DFT results

Within GGA-PBEsol, In7PAs4Sb2 [R3m] (+4.5% biaxial strain in the (10-10) plane) is found to have a volume of 31.2 Å³ per atom.

Ge6 Pb1 Se3 Te4 [R3m] was studied in HSE06 hybrid DFT, where its calculated bandgap equals 0.68 eV.

Within GGA-PBEsol, Cr1 Pt6 W1 [P-6m2] (remark: without LO-TO splitting) is found to have a highest optical phonon frequency at Γ of 196 1/cm.

Within GGA-PBEsol, Ba2 Ir1 O4 [I4/mmm] ((100) plane strained biaxially by -0.8%) is found to have a density of states within about 0.2 eV of the Fermi energy of 0.504 states/eV per atom, an E(ε) − E(0) of 1.274 meV atom⁻¹ and an avg. in-plane stress (+ = tension) of -1.756 GPa.

Within GGA-PBEsol, O3 Rb2 Sn2 [R-3m] (applied [1-100]–[0001] shear of +1.2%) is found to have an E(ε) − E(0) of 0.127 meV atom⁻¹ and a shear stress τ of 0.147 GPa.

Within GGA-PBEsol, MgZn3O4 [Cm] (remark: without LO-TO splitting) is found to have a highest optical phonon frequency at Γ of 547 1/cm.

Pd2 Ti1 [I4/mmm] (at a pressure of 15 GPa) was studied in r2SCAN meta-GGA, where its density of states within about 0.2 eV of the Fermi energy equals 0.600 states/eV per atom and its ⟨vF⟩ equals 3.632 10⁵ m/s.

Cd1 Mg1 Te2 [Cm] (Cm chemical order, 54% hetero-pairs) was studied in HSE06 hybrid DFT, where its D_calc equals 4.713 g/cm3, its avg. NN distance rNN equals 2.808 angstrom, its cell parameter a equals 15.06 angstrom, its length of lattice vector b equals 9.207 angstrom, its cell parameter along the c axis equals 10.96 angstrom and its angle β between the conventional lattice vectors a and c equals 133.3 degrees.

Within PBEsol+SOC, Al2 Co1 O6 Sr2 [C2/m] is found to have a maximum site-projected spin moment of 2.574 Bohr magnetons and a largest orbital moment magnitude on any atom of 0.144 Bohr magnetons.

Ge2S3Se [Cm] was studied in GLLB-SC, where its calculated lowest direct band-gap energy E_dir equals 3.201 eV.

Cd1 Cl6 In1 Na1 [P312] was studied in GGA-PBEsol, where its E_form equals -1.31 eV/atom.

Within GGA-PBEsol, chalcopyrite-type ZnSiP2 ((110) biaxial strain, ε∥ = -2.4%, ε⊥ = 0) is found to have a harmonic mean of the directional hole effective masses of 0.269 mₑ, an E(ε) − E(0) of 16.07 meV atom⁻¹ and an avg. in-plane stress (+ = tension) of -6.019 GPa. In the lab, unstrained ZnSiP2 (I-42d) shows a hole mass of 0.4 m_e (300 K, Hall effect).

In2 S3 [R-3c] (ε_[11-20] = -0.5%, uniaxial) was studied in GGA-PBEsol, where its electron band mass equals 0.07 mₑ.

O4 Sc1 Ta1 [Cmmm] (+2% strain along [010], no Poisson relaxation) was studied in GGA-PBEsol (remark: without LO-TO splitting), where its highest optical phonon frequency at Γ equals 801 1/cm.

Within r2SCAN+D3(BJ), Bi1 I1 Se1 [P21/m] ((100) plane strained biaxially by +0.5%) is found to have a volume of 36.2 Å³ per atom. Experiment gives unstrained Bi1 I1 Se1 (Pnma) a volume of 32.34 Å³/atom (293 K, diffraction).

Within HSE06 hybrid DFT, Mg5 S8 Zn3 [Pm] is found to have a mean distance between the magnesium site and the 4 closest atoms of 2.438 angstrom.

Nb1 V2 W9 [Immm] (applied [010]–[001] shear of +3.6%) was studied in r2SCAN meta-GGA, where its density of states within about 0.4 eV of the Fermi energy equals 0.428 states/eV per atom, its E(ε) − E(0) equals 7.228 meV atom⁻¹ and its shear stress τ equals 4.080 GPa.

C1 Ge5 Si5 Zr1 [P3m1] was studied in r2SCAN meta-GGA, where its calculated bandgap equals 0.00 eV.

Ba2SnBi2 [Cmc21] was studied in r2SCAN meta-GGA, where its E_form equals -0.87 eV/atom.

Within HSE06 hybrid DFT, Cs3 K1 O6 Rb2 [Imm2] is found to have a calculated lowest direct band-gap energy E_dir of 3.217 eV and a harmonic mean of the directional hole effective masses of 2.145 mₑ.

Within PBEsol+DMFT, Cu1 H4 I2 O4 Pb2 [P4mm] is found to have a largest paramagnetic-state d-shell local moment at long times of 0.866 Bohr magnetons and a largest instantaneous d-electron local moment of 0.942 Bohr magnetons.

Within DFT-LDA, cubic perovskite SrNbO3 ((111) biaxial strain, ε∥ = +1.6%, ε⊥ = 0) is found to have a density of states within about 0.2 eV of the Fermi energy of 0.249 states/eV per atom.

Within GGA-PBEsol, Al1 Cu1 Nb1 [Imma] (constrained to the ZrCuAl lattice) is found to have a Hill shear modulus of 74.72 GPa, a VRH-averaged elastic modulus E of 181.2 GPa, a Poisson's ratio (Hill) of 0.212, a longitudinal wave speed cL in a polycrystal of 5.653 km/s, a transverse sound velocity vt of the polycrystalline aggregate of 3.417 km/s and a θD from elastic constants of 447.5 K.

Ca4 Se1 Te3 [Cmmm] was studied in PET-MAD-S 1.6 (machine-learned potential) (remark: without LO-TO splitting), where its highest optical phonon frequency at Γ equals 241 1/cm.

In2Ga2Al2AsN5 [C2] was studied in r2SCAN meta-GGA, where its mean distance between the arsenic site and the 4 closest atoms equals 2.376 angstrom.

Cl5 Cs2 In1 [P4/mmm] was studied in DD-RSH-CAM, where its calculated lowest direct band-gap energy E_dir equals 6.644 eV.

Ge1 Sc6 Se4 Sn1 [C2/m] was studied in r2SCAN+rVV10, where its density of states within about 0.4 eV of the Fermi energy equals 0.434 states/eV per atom.

In2 Li3 [R-3m] was studied in LAK, where its density of states within about 0.2 eV of the Fermi energy equals 0.191 states/eV per atom.

C2H10N2O5 [P21212] ((100) plane strained biaxially by +1.6%) was studied in HSE06+D3, where its calculated bandgap equals 5.14 eV.

BaLaO6I [P312] was studied in r2SCAN meta-GGA, where its E_form equals -2.10 eV/atom.

B2 C1 Ni2 U1 [I4/mmm] (+2.25% strain along [110], no Poisson relaxation) was studied in GGA-PBEsol, where its net magnetic moment μ equals 0.00 μ_B/atom.

Within GGA-PBEsol, Mg1 Pt3 [I4/mmm] is found to have an elastic stiffness coefficient c13 of 171.1 GPa, an elastic stiffness coefficient c33 of 278.9 GPa, an elastic stiffness coefficient c44 of 92.72 GPa, a Poisson's ratio (Hill) of 0.336, a longitudinal wave speed cL in a polycrystal of 4.300 km/s and a transverse sound velocity vt of the polycrystalline aggregate of 2.137 km/s.